First-principles data

crystal & space group & case & measured & theory & remark & result \\
\hline
Ti$_6$TeS & Pm, no. 6 & - & - & MS1 & doubtful: it includes the strain energy of another functional's geometry & enthalpy of formation -0.58 eV per atom \\
Co5Ru4 & I4/mmm & - & - & PET-OMat-S (machine-learned potential) & - & frequency of the lowest Γ-point optical mode (negative values denote imaginary frequencies) 139.3 1/cm \\
Mg5NiIn & P4/mmm & -1.5% biaxial strain in the (001) plane & - & PET-OMat-S (machine-learned potential) & - & strain energy E$_s$ 1.848 meV/atom; mean in-plane normal stress in the tension-positive convention -0.909 GPa \\
Ag$_5$Cu$_4$Ge$_2$Sb & P3m1, no. 156 & - & - & PET-OMat-S (machine-learned potential) & without LO-TO splitting & maximum zone-center phonon frequency (no LO-TO splitting) 207 1/cm \\
cadmium zinc telluride (Cd$_3$Zn$_4$Te$_7$) & Cm, no. 8 & - & - & r2SCAN & - & calculated electronic band gap 1.41 eV \\
cesium indium bismuth hydride (CsInBiH) & P3m1, no. 156 & - & - & r2SCAN+rVV10 & - & elastic stiffness constant C$_{33}$ 24.07 GPa; elastic stiffness constant C$_{44}$ 14.96 GPa; Poisson's ratio (Voigt–Reuss–Hill average) 0.256; v$_L$ (polycrystal) 2.616 km/s; transverse sound velocity v$_t$ of the polycrystalline aggregate 1.498 km/s; Debye temperature (elastic) 155.1 K \\
ZnCd$_4$S$_4$Se & P1, no. 1 & -1% [010] uniaxial strain & - & HSE06 & - & maximum distance from S to its first-shell neighbors 2.555 Å; ⟨ε$_⊥$⟩ 0.337 % \\
Sc$_5$In$_3$ intermetallic & Cmmm, no. 65 & - & - & r2SCAN & doubtful: it relaxed to a cell whose proportions differ from the given one's by over 8%; without LO-TO splitting & maximum zone-center phonon frequency (no LO-TO splitting) 237 1/cm \\
C$_8$H$_7$SbTe$_2$ & P2$_1$, no. 4 & ε$_{biax}$ = -0.5% in the (001) plane & - & r2SCAN+D3(BJ) & - & maximum distance from Sb to its first-shell neighbors 1.777 Å; ε$_⊥$ (normal to the (001) plane) 0.423 % \\
BiSbAs2 & R3m & - & - & rev-vdW-DF2 & - & density of states N(E) averaged over approximately E$_F$ ± 0.2 eV 0.197 states/eV per atom; mean carrier speed at the Fermi energy 5.266 10⁵ m/s \\
silver sulfide (Ag$_4$S$_3$) & I4$_1$/amd, no. 141 & - & - & r2SCAN & - & enthalpy of formation -0.01 eV per atom \\
VRh$_3$ intermetallic & Pm-3m, no. 221 & ε$_{biax}$ = -0.8% in the (001) plane & unstrained VRh3 (Pm-3m): volume 13.55 Å³/atom (diffraction) & PBEsol & - & atomic volume 13.1 Å^3/atom \\
CsCrAs2S7 & C2 & - & - & r2SCAN & not the ground state & enthalpy of formation -0.57 eV per atom \\
Fe$_2$Co$_3$PdNi$_2$ intermetallic & Cmmm, no. 65 & - & - & LDA & - & total magnetic moment per atom 1.43 μ_B/atom \\
SnMo$_3$S$_2$Se$_6$ & P3m1, no. 156 & - & - & r2SCAN+rVV10 & - & density of states N(E) averaged over approximately E$_F$ ± 0.4 eV 0.179 states/eV per atom \\
RuCu3Al & I4mm & on the lattice of CoCu3Al & - & AM05 & - & density of states N(E) averaged over approximately E$_F$ ± 0.2 eV 0.684 states/eV per atom \\
Ni3CuAl2 & P3m1 & - & - & HISS & - & calculated electronic band gap 0.00 eV \\
Mo$_3$Cr$_2$C$_2$N$_3$ & I4mm, no. 107 & - & - & r2SCAN & doubtful & enthalpy of formation -0.25 eV per atom \\
molybdenum tungsten oxide (Mo$_3$WO$_{12}$) & Cm, no. 8 & - & - & rev-vdW-DF2 & doubtful & CBM effective mass 0.83 m₀ \\
cesium potassium vanadium bromide (Cs$_2$KVBr$_6$) & Fm-3m, no. 225 & ↑↓↑↓ spin stacking of (111) planes & - & r2SCAN & - & atomic volume 36.2 Å^3/atom \\
TaFe6Ga & P4/mmm & -1.5% uniaxial strain along [001] & - & PBEsol & - & density of states N(E) averaged over approximately E$_F$ ± 0.2 eV 0.820 states/eV per atom; spin polarization near the Fermi level -44.18 %; largest single-site spin moment (m$_{max}$) 2.081 μB; strain energy E$_s$ 1.279 meV/atom; stress along the uniaxial loading direction (positive for tension) -1.824 GPa \\
potassium manganese sulfide (KMn$_2$S$_2$) & I4/mmm, no. 139 & - & - & PBEsol & doubtful & density of states N(E) averaged over approximately E$_F$ ± 0.2 eV 0.763 states/eV per atom; spin polarization near the Fermi level -34.48 %; largest single-site spin moment (m$_{max}$) 0.877 μB \\
NbRu6Si5 & Cmmm & - & - & HSE06 & - & calculated electronic band gap 0.00 eV \\
rubidium potassium lithium arsenide (Rb$_3$K$_2$LiAs$_2$) & R-3m, no. 166 & cell parameters taken from Rb$_3$K$_2$LiSb$_2$ & - & r2SCAN & - & bulk elastic modulus 7 GPa \\
SrPtIn$_6$ intermetallic & P4/mmm, no. 123 & - & - & PBEsol & - & enthalpy of formation -0.37 eV per atom \\
bismuth aluminum hydride (BiAlH$_6$) & Fm-3m, no. 225 & - & - & LDA & - & density of states N(E) averaged over approximately E$_F$ ± 0.2 eV 0.111 states/eV per atom \\
Ta2V2Si4As3P & I4mm & - & - & r2SCAN & - & elastic stiffness constant C$_{33}$ 365.6 GPa; elastic stiffness constant C$_{44}$ 81.44 GPa; Poisson's ratio (Voigt–Reuss–Hill average) 0.231; v$_L$ (polycrystal) 6.364 km/s; transverse sound velocity v$_t$ of the polycrystalline aggregate 3.764 km/s; Debye temperature (elastic) 504.0 K \\
In3BN3Sb & P3m1 & - & - & LDA & - & density of states N(E) averaged over approximately E$_F$ ± 0.2 eV 0.169 states/eV per atom \\
platinum zinc silicide (Pt$_2$ZnSi$_2$) & C2/m, no. 12 & - & - & r2SCAN & - & mean bond length between the Pt site and its 9 nearest neighbours 2.615 Å \\
molybdenum chromium antimonide (MoCrSb$_4$) & Cm, no. 8 & (001) biaxial strain, ε$_∥$ = +2.4%, ε$_⊥$ = 0 & - & PBEsol+DMFT & - & largest lasting magnetic moment of any d shell in the paramagnetic regime 3.036 μB; maximum equal-time d-shell moment 3.409 μB \\
gold aluminum indium sulfide (Au$_2$AlInS$_4$) & P222$_1$, no. 17 & - & - & PBEsol & - & enthalpy of formation -0.44 eV per atom \\
ZrSeTe & I212121 & - & - & evGW0@r2SCAN & - & calculated minimum direct band gap 2.702 eV; median ħω of optical transitions 5.132 eV \\